Computed values

[DFT (PBE)] AlCl3, sheet (remark: doubtful): directionally averaged hole effective mass (harmonic mean) = 2.026 mₑ
[HSE06@PBE] ilmenite-type ZnSnO₃ (space group R3̄): theoretical bandgap = 3.24 eV; vs experimental value: optical gap 3.7 eV (at an unstated temperature, by optical absorption)
[DFT (PBEsol)] tetragonal In1 N2 Y1 (space group P4/mmm), +2% strain applied along the [110] axis (remark: doubtful): electronic density of states near the Fermi level (within about 0.2 eV) = 0.040 states/eV per atom
[DFT (PBEsol)] cubic Eu1 O6 Sr1 Ti2 (space group Fm3̄m), at 9 GPa: total magnetic moment per atom = 0.68 μB per atom
[DFT (PBEsol)] FeO (space group P42/mmc) (remark: not the ground state): mean atomic volume = 9.7 A^3/atom; vs experimental value: FeO (R-3m): volume 10.04 Å³/atom (12 K, diffraction)
[DFT (PBE)] monoclinic Ge1 Pd1 Pt1 Si1 (space group P2₁/m), -0.5% (001) biaxial strain: electronic density of states near the Fermi level (within about 0.2 eV) = 0.292 states/eV per atom, strain energy E_s = 0.529 meV atom⁻¹, mean in-plane normal stress in the tension-positive convention = -0.955 GPa
[PBE+D3(BJ)] hexagonal Nb1 Se8 Sn3 (space group P6̄m2), -1.2% strain applied along the [112̄0] axis: electronic density of states near the Fermi level (within about 0.4 eV) = 0.503 states/eV per atom, strain energy E_s = 0.991 meV atom⁻¹, uniaxial stress σ (positive in tension) = -1.115 GPa
[DFT (PBE)] delta′-LiAl3 (space group Pm-3m), +6.75% shear strain between [001] and [110]: electronic density of states near the Fermi level (within about 0.2 eV) = 0.326 states/eV per atom, strain energy E_s = 9.691 meV atom⁻¹, τ = 2.863 GPa
[TPSS] monoclinic Ge3 Mo2 Si1 (space group Pm): theoretical bandgap = 0.00 eV
[DFT (PBEsol)] orthorhombic Nb1 O6 Pb2 Sc1 (space group Amm2) (remark: doubtful: it includes the strain energy of another functional's geometry): formation energy = -2.35 eV per atom
[PBE+U] monoclinic Cr1 Na4 O6 Ti1 (space group C2/c): mean atomic volume = 11.2 A^3/atom
[DFT (PBE)] 4H-SiC, -0.8% (112̄0) biaxial strain (remark: doubtful: the result may have an error that comes from the set-up or the analysis): electron effective mass = 0.35 mₑ; vs experimental value: unstrained SiC (4H, P63mc): electron mass 0.36 m_e (300 K)
[mBJ] NaLiTa2O6 (space group R3), -3% biaxial strain in the (10-10) plane: theoretical bandgap = 4.65 eV
[LDA (VWN)] tetragonal PbTiO₃, under uniaxial strain of -2.25% in the [001] direction, other dimensions fixed: theoretical smallest direct gap = 2.816 eV
[DFT (PBE)] rhombohedral Fe1 Ni1 O6 Ti2 (space group R3), +1% (0001) biaxial strain: total magnetic moment per atom = 0.60 μB per atom
[DFT (r2SCAN)] trigonal C1 Mo2 P3 Ru2 (space group P3m1), +1.5% (0001) biaxial strain: lattice parameter a = 3.266 Å, c lattice constant = 11.65 Å, density ρ = 7.703 g/cm^3, mean nearest-neighbour (NN) spacing = 2.345 Å, minimum first-shell distance around Ru = 2.312 Å, maximum first-shell bond length around ruthenium = 2.385 Å